Computed values

Formula, Space group, Case, observed, Theory, Remark, Result
InLa2Si2, "Immm, #71", -, -, PET-OMAD-S (machine-learned potential), without LO-TO splitting, highest phonon wavenumber at q = 0 (without LO–TO splitting) 374 1/cm
SrCu2SiSe2Te2, C2, -, -, vdW-DF3-opt2, -, volume per atom 25.2 Å³ per atom
CdHg3S6Zn2, "P3m1, #156", -, -, r2SCAN, -, calculated VBM–CBM gap 0.61 eV
V2IrC, R3m, "+1% uniaxial strain along [11-20], other dimensions held", -, PBEsol, -, softest optical mode frequency at q = 0 (negative if unstable) 113.0 1/cm
Ti4SnC2Se, P-6m2, -, -, r2SCAN, -, mass density 6.046 g/cm3; average nearest-neighbor distance 2.311 Å; a 3.215 Å; cell length c 12.68 Å; average nearest-neighbor distance at the 3-coordinate Ti site 2.156 Å
P2SiSn, "I-42d, #122", -, -, HISS, -, DOS near E_F (about ±0.2 eV) 0.041 states/eV per atom
CuRu2Y3, "P4/mmm, #123", -, -, r2SCAN+rVV10, -, volume per atom 19.8 Å³ per atom
Cd5HgS4Te2, "P3m1, #156", -, -, PBEsol, -, G_VRH 14.86 GPa; Hill Young's modulus E_H 40.69 GPa; c11 72.53 GPa; c12 43.82 GPa; c13 37.15 GPa; c33 84.15 GPa
Au3Mo, "P63/mmc, #194", with the lattice vectors of MoIr3, -, PBEsol, -, DOS near E_F (about ±0.2 eV) 0.974 states/eV per atom
InTe, "R-3m, #166", "(0001) biaxial strain, ε_∥ = -2.4%, ε_⊥ = 0", "unstrained InTe (tetragonal TlSe-type, I4/mcm): band gap = 0.4 eV (77 K, scanning tunnelling spectroscopy)", HSE06+D3(BJ), -, calculated min. direct gap 1.346 eV
CaO, P63/mmc, -, "CaO (phase not stated): smallest direct gap = 6.88 eV (2 K, at X)", LDA, -, calculated min. direct gap 3.223 eV
Ag3Ba2Ca6Zn, "I4mm, #107", -, -, HISS, -, volume per atom 35.3 Å³ per atom
Al5As2Sb3, "I-4m2, #119", under biaxial strain of +2% in the (001) plane, -, PBEsol, -, energy difference ΔE with respect to the unstrained lattice 5.575 meV per atom; mean in-plane normal stress in the tension-positive convention 1.661 GPa
pseudobrookite-type Al2O5Ti, -, -, -, PBEsol, -, volume per atom 10.2 Å³ per atom
K2ZrTeO6, Fm-3m, -, -, LDA+U, -, G_VRH 115.2 GPa; Hill Young's modulus E_H 283.9 GPa; c11 395.8 GPa; c12 67.55 GPa; c44 90.58 GPa
Al4NbTi3, "Pm, #6", -, -, PBEsol, -, longitudinal sound velocity v_l (polycrystalline) 7.109 km s⁻¹; S-wave velocity of the polycrystalline material 4.030 km s⁻¹; θ_D from elastic constants 529.8 K